Calculated properties

tetragonal strontium zirconium tin oxide Sr2ZrSnO6 in P4mm was studied in PBEsol, where its density equals 5.797 g/cm³, its mean distance to the nearest neighbour equals 2.203 Å, its lattice constant a equals 4.111 Å, its lattice constant c equals 8.155 Å and its mean distance from the Sn site to its 6 nearest neighbours equals 2.043 Å.
tetragonal lutetium oxybromide in P4/nmm was studied in PBEsol, where its density equals 7.711 g/cm³, its mean distance to the nearest neighbour equals 2.462 Å, its lattice constant a equals 3.704 Å, its lattice constant c equals 8.503 Å and its mean distance from the Lu site to its 4 nearest neighbours equals 2.148 Å. When it is measured, a = 3.765, c = 8.354 Å.